Formula	Space group	experiment	Theory	⟨ω_p⟩ [eV]
rhombohedral Ho2Rh3Ge	R-3m	-	r2SCAN, from the Fermi surface	4.44
tetragonal MgCu4As2	P42/mnm	-	r2SCAN, from the Fermi surface	3.16
L12 ScIn3	-	-	r2SCAN, from the Fermi surface	6.17
monoclinic Sr2ZrNbO6	P21/c	-	r2SCAN, from the Fermi surface	2.45
rhombohedral Mg2PbN	R-3m	-	r2SCAN, from the Fermi surface	5.90
trigonal CuAg2Zn3	P-3m1	-	r2SCAN, from the Fermi surface	8.99
rhombohedral Sb2O3Cl3	R32	-	r2SCAN+rVV10, from the Fermi surface	1.78
CaTaN2	R-3m	-	r2SCAN, from the Fermi surface	5.41
tetragonal KSr3Ti2Ta2O12	P-4m2	-	r2SCAN, from the Fermi surface	2.60
tetragonal Y5Pd2Bi	I4/mcm	-	r2SCAN, from the Fermi surface	1.85
orthorhombic Sn2MoS2	Amm2	-	r2SCAN, from the Fermi surface	6.55
B2 ScCu	Pm-3m	-	r2SCAN, from the Fermi surface	5.60
orthorhombic NbTe3	Cmcm	-	r2SCAN+rVV10, from the Fermi surface	3.13
hexagonal HfTe	P-6m2	-	r2SCAN+rVV10, from the Fermi surface	0.90
monoclinic Ag4Pd4Au2Po4Te7	C2/m	-	r2SCAN+rVV10, from the Fermi surface	3.39
orthorhombic Pd2Te	Pnma	-	r2SCAN, from the Fermi surface	3.74
orthorhombic LuHf3C4	Cmmm	-	r2SCAN, from the Fermi surface	5.20
Rh5Si3	Pbam	-	r2SCAN, from the Fermi surface	2.79
rhombohedral MgHf3S6	R-3	-	r2SCAN+rVV10, from the Fermi surface	3.71
triclinic Rb2GeH2	P-1	-	r2SCAN, from the Fermi surface	1.87
tetragonal Ba2Ti3Nb5O12	P4mm	-	r2SCAN, from the Fermi surface	2.17
rhombohedral YBi2Se4	R-3m	-	r2SCAN+D4, from the Fermi surface	2.39
trigonal PtAuTe4	P-3m1	-	r2SCAN+rVV10, from the Fermi surface	4.19
Ba2SnSbO6	Fm-3m	-	r2SCAN+rVV10, from the Fermi surface	3.66
1T-platinum ditelluride	-	plasma energy = 3.43 eV (in the basal plane, 10 K, Drude-Lorentz fit to infrared conductivity)	r2SCAN+D4, from the Fermi surface	3.99
PtZn4	P213	-	r2SCAN, from the Fermi surface	4.81
rock salt zirconium monophosphide	-	-	r2SCAN, from the Fermi surface	6.72
cubic TlMgGa4O8	F-43m	-	r2SCAN, from the Fermi surface	2.20
SnP	Cmcm	-	r2SCAN, from the Fermi surface	7.11
cubic Zn3Al	Pm-3m	-	r2SCAN, from the Fermi surface	11.42
monoclinic niobium(IV) sulfide	C2/m	-	r2SCAN, from the Fermi surface	2.61
tetragonal Ag2HgAl2	I4/mmm	-	r2SCAN+rVV10, from the Fermi surface	8.06